DFT results

[r²SCAN+U] orthorhombic Cu₂FeAlO₅ (copper iron aluminum oxide) in Cmcm, no. 63: volume = 10.4 Å³/atom
[HSE06] orthorhombic Fe₂BiSbO₆ in Cmc2₁, no. 36: mean altermagnetic splitting in HSE06 = 0.018 eV
[HSE06] Na8ZnMn2O3F8 in P3m1: largest atomic moment = 4.00 μB, magnetisation = 0.00 T, lead of parallel spins over the best other order = -128 meV per magnetic atom
[r2SCAN] monoclinic aluminum orthoborate (AlBO₃) in C2/c, no. 15: net magnetic moment = 0.00 μB/atom
[r2SCAN] triclinic EuTa₂S₆ (europium tantalum sulfide) in P-1, no. 2 (remark: the magnetic order is undecided): largest atomic moment = 6.70 μB, magnetisation = 0.00 T, lead of parallel spins over the best other order = -2 meV per magnetic atom
[r2SCAN] tetragonal V₃W₅Cu₂ intermetallic in P4/nmm, no. 129 (remark: the magnetic order is undecided): largest atomic moment = 0.93 μB, lead of parallel spins over the best other order = 0.0 meV per magnetic atom
[r²SCAN+U] fingerite (V₆Cu₁₁O₂₆): net magnetic moment = 0.00 μB/atom
[HSE06] byströmite (magnesium antimonate): theoretical band gap = 3.20 eV; vs measured: optical gap = 4.3 eV (powder, optical)
[r²SCAN+rVV10] triclinic ordered Sb₂Se₀.₇₅S₂.₂₅ in P-1, no. 2: density = 4.91 g/cm³, energy above competing phases = 4 meV/atom, cohesive energy = 3.22 eV/atom
[r²SCAN+rVV10] CPN3 in R-3m: volume = 12.8 Å³/atom
[r²SCAN+U] trigonal Ta₂MoO₆ (tantalum molybdenum oxide) in P-31m, no. 162: volume = 11.9 Å³/atom
[PBEsol] trigonal MgCo₈Ru₃ intermetallic in P-3m1, no. 164: shear modulus = 93 GPa, Young's modulus = 245 GPa
[r2SCAN] hexagonal Li₂NiMo₃N₆ (lithium nickel molybdenum nitride) in P6₃22, no. 182, (11-24)-oriented surface: work function = 4.99 eV
[r²SCANh] anatase-type ZrO2 in I41/amd: theoretical band gap = 5.38 eV; vs measured: ZrO2 (phase not stated): band gap = 5.8 eV (gate oxide)
[r2SCAN] tetragonal NiPdSi (nickel palladium silicide) in P4/nmm, no. 129: net magnetic moment = 0.00 μB/atom
[r2SCAN] delta-YH2 in Fm-3m: volume = 11.7 Å³/atom; vs measured: volume = 12.02 Å³/atom (diffraction)